First-principles data

Cu (copper), film with its surfaces parallel to the (110) planes, around 11 angstroms thick, outermost copper swapped out for silver; PBE+D3(BJ); density of states within about 0.2 eV of the Fermi energy 0.291 states/eV per atom
orthorhombic Mg2Bi in Amm2, orthorhombic, (010)-oriented surface, 7.1 Å thick film; PBEsol+D3; density of states within about 0.2 eV of the Fermi energy 0.460 states/eV per atom
rhombohedral MnFe3 in R-3m, rhombohedral, (11-20)-oriented surface, 3.6 Å thick film; PBEsol (remark: doubtful); density of states within about 0.2 eV of the Fermi energy 2.358 states/eV per atom
rhombohedral TaNbC2 in R-3m, rhombohedral, (10-10)-oriented surface, 4.6 Å thick film; PBE; density of states within about 0.2 eV of the Fermi energy 0.484 states/eV per atom
tetragonal WGe2 (tungsten digermanide) in I4/mmm, tetragonal, (101)-oriented surface, 9.3 Å thick film; LDA; density of states within about 0.2 eV of the Fermi energy 0.424 states/eV per atom
AuO2, (001) film, about 7 Å thick, with Ag for the outermost Au; PBE+D3(BJ); density of states within about 0.2 eV of the Fermi energy 1.476 states/eV per atom
C1b NiMnSb; PBE; density of states within about 0.2 eV of the Fermi energy 0.250 states/eV per atom; mean Fermi speed 7.982 10⁵ m/s; spin polarization near EF 94.44 %; maximum spin magnetic moment on a single atom 3.690 μB; vs lab value: ordered moment 3.79 μB (for Mn, at 15 K, by polarised neutron scattering)
trigonal Ni2In3 in P-3m1, trigonal, (10-10)-oriented surface, 11.5 Å thick film; PBE+D2; density of states within about 0.2 eV of the Fermi energy 0.519 states/eV per atom
WC-type niobium(III) nitride in P-6m2, hexagonal, (11-20)-oriented surface, 8.8 Å thick film; BLYP; density of states within about 0.2 eV of the Fermi energy 0.556 states/eV per atom
rocksalt titanium(III) nitride; WC; density of states within about 0.2 eV of the Fermi energy 0.404 states/eV per atom; mean Fermi speed 7.309 10⁵ m/s
Pb (elemental lead), film with its surfaces parallel to the (001) planes, with a thickness of about 7 Å; r2SCAN; density of states within about 0.2 eV of the Fermi energy 0.774 states/eV per atom
CuAu-type NaBi; r2SCAN+rVV10; density of states within about 0.2 eV of the Fermi energy 0.345 states/eV per atom; mean Fermi speed 11.21 10⁵ m/s
monoclinic PbBi in P21/m, monoclinic, (010)-oriented surface, 13.4 Å thick film; PBEsol; density of states within about 0.2 eV of the Fermi energy 0.500 states/eV per atom
AsP, film with its surfaces parallel to the (11-20) planes, around 9 angstroms thick, outermost arsenic swapped out for antimony; PBEsol (remark: doubtful: the cells may differ in a second way, such as a distortion that only some of them made, so their differences needn't come from the stated change); density of states within about 0.2 eV of the Fermi energy 0.140 states/eV per atom
NbO, (110) film, about 8 Å thick; r2SCAN; density of states within about 0.2 eV of the Fermi energy 0.652 states/eV per atom
cubic HfP (hafnium monophosphide) in Fm-3m, cubic, (001)-oriented surface, 7.9 Å thick film; PBEsol; density of states within about 0.2 eV of the Fermi energy 0.446 states/eV per atom